Calculated properties

* FeCo3 in I4/mmm: r²SCAN net magnetization 2.0 Bohr magnetons per atom
* Co4PdAl5 in P4/mmm, (101) facet, d_slab = 11.0 Å: GGA-PBEsol net magnetization 0.2 Bohr magnetons per atom
* NdRh2Ge2 in I4/mmm: MS1 net magnetization 0.6 Bohr magnetons per atom; vs lab value: saturation moment per atom 0.518 μB (in a saturating field, 4.2 K, extraction magnetometry)
* MnSn2 in I4/mcm: r²SCAN net magnetization 1.0 Bohr magnetons per atom
* AmCl3 in P63/m, (0001) surface, 4.1 Å film: r²SCAN net magnetization 1.5 Bohr magnetons per atom
* V3S4 in C2/m: PBEsol+SOC net magnetization 0.3 Bohr magnetons per atom
* FeAu4, slab cut parallel to the (101) plane, ~8 Å slab cut parallel to the {551} planes of the cubic parent structure: GGA-PBEsol net magnetization 0.6 Bohr magnetons per atom
* Fe2CoNi3 in Cmmm, (010) facet, d_slab = 15.7 Å: r²SCAN net magnetization 1.7 Bohr magnetons per atom
* NiCO5 in P1, 2D sheet, 2-layer: LDA+U (remark: doubtful: the run may have ended in a false, metastable or unconverged electronic or spin state) net magnetization 0.3 Bohr magnetons per atom
* Ir2RhAl8, slab cut parallel to the (001) plane, approximately 11 Å thick, indexed in the ordered unit cell, with Ti on the outermost Al sites: GGA-PBEsol net magnetization 0.1 Bohr magnetons per atom
* PdNiCu2 in R-3m, (11-20) facet, d_slab = 7.8 Å: r²SCAN net magnetization 0.1 Bohr magnetons per atom
* NaRuF6 in C2: GGA-PBEsol net magnetization 0.4 Bohr magnetons per atom
* Ag3MnF7 in Cm, (010) surface, 10.6 Å film: GGA-PBEsol net magnetization 0.3 Bohr magnetons per atom
* Fe3RhPd2 in Cmmm: GGA-PBEsol net magnetization 1.6 Bohr magnetons per atom
* VO2 in Cmcm, (110) facet, d_slab = 4.7 Å: GGA-PBEsol net magnetization 0.3 Bohr magnetons per atom
* Ni2MnGa in I4/mmm, (100) facet, d_slab = 3.7 Å: MS0 net magnetization 1.3 Bohr magnetons per atom
* Fe2Pt3Ni in P4/mmm: vdW-DF-C09 net magnetization 1.2 Bohr magnetons per atom
* RuFe2Al3 in P4/mmm: PBEsol+SOC net magnetization 0.3 Bohr magnetons per atom
* AlB2-type CrB2 in P6/mmm: BLYP net magnetization 0.3 Bohr magnetons per atom
* PtNi3 in R-3m, (11-20) facet, d_slab = 5.2 Å: BEEF-vdW net magnetization 0.6 Bohr magnetons per atom
* UFe2CSi in Cmcm, (100) facet, d_slab = 3.7 Å: r²SCAN (remark: doubtful) net magnetization 0.1 Bohr magnetons per atom
* Fe2O3 in R-3c: LDA net magnetization 0.4 Bohr magnetons per atom; vs lab value: saturation moment per atom 0.002 μB (α (hematite), in a saturating field, along perpendicular to [111], weak ferromagnetic moment of canted antiferromagnet)
* Sr2CrO3 in Immm: TM net magnetization 0.5 Bohr magnetons per atom
* TiZr2Ga2 in P4/mbm: LDA net magnetization 0.2 Bohr magnetons per atom